We ran PET-MAD-S 1.6 (machine-learned potential) on ordered Cs₀.₅K₀.₅Br [No. 166] (at 1 GPa) and found that its V/N is 39.2 Å^3/atom.
When Be₂OTe [No. 8] is calculated with LDA, the formation enthalpy is -1.36 eV/atom.
When Bi₂Mg₂Sr [No. 139] (+2% biaxial strain in the (001) plane) is calculated with r²SCAN, the lowest ω_opt(Γ) (< 0 if imaginary) is 37.58 1/cm.
We ran PET-OMAD-S (machine-learned potential) on MgAgAs-type LuNiSb (at 12 GPa) and found that its lattice thermal conductivity (κxx + κyy + κzz)/3 at room temperature is 14.66 W m-1 K-1 and its mean κ_lat of the monoisotopic crystal at room temperature is 14.77 W m-1 K-1. As measured, LuNiSb (F-43m) at ambient pressure has a thermal conductivity of 5.9 W/(m K) (polycrystal, 300 K, less the electrons' part, laser flash).
We ran r²SCAN+rVV10 on Hf₂SSe₅Zr [No. 156] (-1% uniaxial strain along [11-20]) and found that its lowest ω_opt(Γ) (< 0 if imaginary) is 18.00 1/cm.
We ran HSE06 on NaIBr6 [R-3] and found that its formation enthalpy is -0.37 eV/atom.
We ran PBEsol on AgAl₂CuTe₄ [No. 82] (+2% biaxial strain in the (100) plane) and found that its V/N is 28.7 Å^3/atom.
We ran PET-OMat-S (machine-learned potential) on Sc2GaAlN4 [P2/m] (+2% uniaxial strain along [100], other dimensions held) and found that its E(ε) − E(0) is 4.834 meV/atom and its stress along the uniaxial loading direction (positive for tension) is 7.409 GPa.
When CuNb₃Ru₄ [No. 139] (-3.6% biaxial strain in the (001) plane, other dimensions held) is calculated with SevenNet-l3i5 (machine-learned potential) (remark: without LO-TO splitting), the top zone-centre optical mode is 241 1/cm.
When BaPtGa3 [I4mm] is calculated with HSE06, the formation enthalpy is -0.70 eV/atom.
When CaMg₂P₂ [No. 164] is calculated with WC, the calculated minimum direct band gap is 2.312 eV.
We ran PET-OMAD-S (machine-learned potential) on Ti2Ni [I4/mmm] (-1.2% biaxial strain in the (001) plane) and found that its V/N is 14.0 Å^3/atom. In the lab, unstrained Ti2Ni (Fd-3m) shows a volume of 15.11 Å³/atom (diffraction).
We ran PBEsol on Au₄BiIn₂P [No. 139] and found that its lowest ω_opt(Γ) (< 0 if imaginary) is -29.61 1/cm.
We ran rVV10 on Br₄CdV [No. 12] (remark: without LO-TO splitting) and found that its top zone-centre optical mode is 225 1/cm.
We ran r²SCAN on HfVW [No. 156] (on the lattice of TiVW) and found that its basal-plane ρλ is 7.835 10⁻¹⁶ Ω m² and its ρλ figure of merit for c-axis transport is 5.931 10⁻¹⁶ Ω m².
When B2NP [P-4m2] (+2.4% biaxial strain in the (001) plane) is calculated with PBEsol (remark: doubtful), the lattice thermal conductivity parallel to c (300 K) is 57.48 W m-1 K-1.
We ran PBEsol on rock-salt OSr [No. 225] and found that its formation enthalpy is -2.81 eV/atom. As measured, it has a formation enthalpy of -592 kJ/mol, or -3.068 eV/atom (NaCl type, 298 K).
We ran HSE06 on spinel MgO₄V₂ (+2% biaxial strain in the (001) plane) (remark: not the ground state) and found that its net magnetization is 0.57 μB per atom.
When Ti3WZn2 [P4/mmm] is calculated with HISS, the calculated VBM–CBM gap is 0.00 eV.
We ran r²SCAN on 3R-CuInO₂ (remark: doubtful) and found that its mean electronic dielectric constant ε∞ is 4.990 and its static refractive index n(0) averaged over directions is 2.234.
When AlNb [No. 11] is calculated with PET-OMAD-S (machine-learned potential) (remark: without LO-TO splitting), the top zone-centre optical mode is 373 1/cm.
We ran SevenNet-l3i5 (machine-learned potential) on HfCoZn [Cmcm] (remark: without LO-TO splitting) and found that its top zone-centre optical mode is 251 1/cm.
We ran r²SCAN on Pd₃PtSr₂ [No. 166] (+0.8% biaxial strain in the (10-10) plane) and found that its lowest ω_opt(Γ) (< 0 if imaginary) is 77.42 1/cm.
When Hg₃MgSeTe₃ [No. 160] (+1.6% biaxial strain in the (0001) plane) is calculated with PET-OMat-S (machine-learned potential), the V/N is 35.5 Å^3/atom.
When c-Hf₃N₄ (-1.5% uniaxial strain along [110]) is calculated with HISS, the calculated minimum direct band gap is 2.404 eV, the E(ε) − E(0) is 2.685 meV/atom and the stress along the uniaxial loading direction (positive for tension) is -5.574 GPa. Experimentally, unstrained Hf3N4 (cubic Th3P4 type, I-43d) has a band gap of 1.8 eV (nearly direct; spectroscopy combined with theory, soft X-ray spectroscopy).
When ordered MoS₁.₅Se₀.₅ [No. 6] is calculated with r²SCAN+D3(BJ), the calculated minimum direct band gap is 1.651 eV.
When Mg2Al2S2Se3 [P-3m1] (-4.5% uniaxial strain along [1-100]) is calculated with r²SCAN+D3(BJ), the E(ε) − E(0) is 13.57 meV/atom and the stress along the uniaxial loading direction (positive for tension) is -4.360 GPa.
We ran PET-OMAD-S (machine-learned potential) on Sn4SeTe3 [P4/mmm] and found that its formation enthalpy is -0.32 eV/atom.
When Ca5Te3SSe [Cm] (on the lattice of Sr5Te3SSe) is calculated with HSE06, the calculated minimum direct band gap is 2.994 eV.
We ran PBEsol on MgRu₄Zr [No. 216] (+2% biaxial strain in the (001) plane) (remark: without LO-TO splitting) and found that its top zone-centre optical mode is 315 1/cm.
When Sr2MnSnO6 [I4/m] (+1.2% biaxial strain in the (001) plane) is calculated with PBEsol (remark: without LO-TO splitting), the top zone-centre optical mode is 748 1/cm.
We ran r²SCAN on ordered ZnS₀.₂₅Se₀.₇₅ [No. 156] (at 3 GPa) (remark: without LO-TO splitting) and found that its top zone-centre optical mode is 332 1/cm.